DFT results

Calculations on BaSr₃S₄ [Pm3̄m, cubic] with PBEsol yield a calculated band gap E_g of 2.12 eV.
With r2SCAN, we obtain for ferroelectric NaNO₂ (+1% equibiaxial strain in (010), other strain components zero) a calculated band gap E_g of 2.80 eV. In experiments on unstrained NaNO2 (Imm2), the optical gap is 3.14 eV (293.15 K, optical absorption edge).
Calculations on BaCa₃S₄ [Pm3̄m, cubic] with PBE yield a calculated band gap E_g of 2.13 eV.
With HSE06@PBE, we obtain for rock-salt BaSe [Fm3̄m, cubic] a calculated band gap E_g of 2.71 eV. When it is measured, the band gap is 3.6 eV.
With LDA, we obtain for Al [I4/mmm, tetragonal] a calculated band gap E_g of 0.00 eV. In experiments on Al (Fm-3m), the band gap is 0 eV (a metal, no gap).
Calculations on Ga3AlP4 [P-43m] (on the lattice of Ga3AlAs4) with HSE06@PBE yield a calculated band gap E_g of 1.94 eV.
With LDA, we obtain for rock-salt LiCl [Fm-3m] a calculated band gap E_g of 6.11 eV. Experimentally, it has a band gap of 9.4 eV (rock salt, mostly low-temperature values).
With HSE06@PBE, we obtain for rock-salt SrO [Fm3̄m, cubic] (at 3 gigapascals) a calculated band gap E_g of 5.01 eV. In the lab, SrO (Fm-3m) at ambient pressure shows a band gap of 6.0 eV.
With HSE06@PBE, we obtain for cubic Li₂S (biaxial ε_∥ = -1.2%, (111) plane) a calculated band gap E_g of 4.29 eV.
With r2SCAN, we obtain for CaC₂ [I4/mmm, tetragonal] (biaxial ε_∥ = +2.4%, (100) plane) a calculated band gap E_g of 1.74 eV.
Calculations on K2PdBr4 [P4/mmm] (on the lattice of K2PdCl4) with PBE0@PBE yield a calculated band gap E_g of 3.02 eV. Experimentally, unstrained K2PdBr4 (P4/mmm) has an optical gap of 1.82 eV (single crystal, 8 K, optical absorption).
Calculations on rock-salt NaF [Fm-3m] with mBJ yield a calculated band gap E_g of 11.12 eV. In the lab, NaF (Fm-3m) shows a band gap of 11.6 eV (NaCl structure).
Calculations on FeAs2 [Pnnm] (-1.5% uniaxial strain along [100]) with LDA yield a calculated band gap E_g of 0.25 eV. In experiments on unstrained FeAs2 (marcasite, Pnnm), the band gap is 0.2 eV.
Calculations on MoSi2-type Ti2Pd [I4/mmm] (+0.75% biaxial strain in the (001) plane) with LDA (VWN) yield a calculated band gap E_g of 0.00 eV.
With PBEsol, we obtain for cubic NbC (biaxial ε_∥ = -0.8%, (001) plane) a calculated band gap E_g of 0.00 eV. In experiments on unstrained NbC (NaCl type, Fm-3m), the band gap is 0 eV (a metal, no gap).
Calculations on W₅Mo₃ [R32, rhombohedral] with PBEsol yield a calculated band gap E_g of 0.00 eV.
With PBEsol, we obtain for Cu₂AlGaSe₄ [I4̄, tetragonal] a calculated band gap E_g of 0.52 eV. Measurements on CuAl0.5Ga0.5Se2 (alloy) find a band gap of 2.21 eV (single crystal, 10 K, from A exciton series, wavelength-modulated reflectivity).
Calculations on cubic Na₂S with GW (G₀W₀@PBE) yield a calculated band gap E_g of 4.27 eV.
With r2SCAN, we obtain for Sc₂InAlN₄ [Cmmm, orthorhombic] a calculated band gap E_g of 1.34 eV.
Calculations on cubic CsGeBr3 [Pm-3m] with GW (G₀W₀@PBE) yield a calculated band gap E_g of 0.93 eV.
With PBE0, we obtain for Cu₂O [Pn3̄m, cubic] (biaxial ε_∥ = -1%, (001) plane) a calculated band gap E_g of 2.70 eV. When unstrained Cu2O (cuprite, Pn-3m) is measured, the band gap is 2.2 eV.
Calculations on MoZrN₂ [P4/nmm, tetragonal] with PBEsol yield a calculated band gap E_g of 0.00 eV.
Calculations on rosiaite-type CaSb₂O₆ with PBE0@PBE yield a calculated band gap E_g of 5.40 eV. In the lab, it shows a band gap of 5.0 eV (powder, optical).
Calculations on Al₃P₂Sb [I4̄m2, tetragonal] (cell parameters taken from Ga₃P₂Sb) with HSE06@PBE yield a calculated band gap E_g of 1.59 eV.
Calculations on rock-salt LiH (at 10 gigapascals) with GW (G₀W₀@LDA) yield a calculated band gap E_g of 4.40 eV.
With PBEsol, we obtain for antifluorite Na₂Se (at 1 gigapascals) a calculated band gap E_g of 2.10 eV.
With HSE06, we obtain for tetragonal PbTiO₃ [P4mm, tetragonal] a calculated band gap E_g of 2.93 eV.
With PBE+D3(BJ), we obtain for AlN ([112̄0] axis strained by +3%, remaining dimensions unchanged) a calculated band gap E_g of 3.85 eV. In the lab, unstrained AlN (P63mc) shows a band gap of 6.28 eV.
Calculations on K4ZnAs2 [R-3m] (+2% biaxial strain in the (0001) plane, other dimensions held) with HSE06@PBE yield a calculated band gap E_g of 1.29 eV.
Calculations on Li₃La [Pm3̄m, cubic] with PBE yield a calculated band gap E_g of 0.00 eV.
With PBEsol, we obtain for BeHgS₂ [R3m, rhombohedral] (uniaxial [0001] strain of +1.2%) a calculated band gap E_g of 0.68 eV.
With rSCAN, we obtain for GaAl₂P₂Sb [I4̄m2, tetragonal] (cell parameters taken from GaAl₂P₂As) a calculated band gap E_g of 1.07 eV.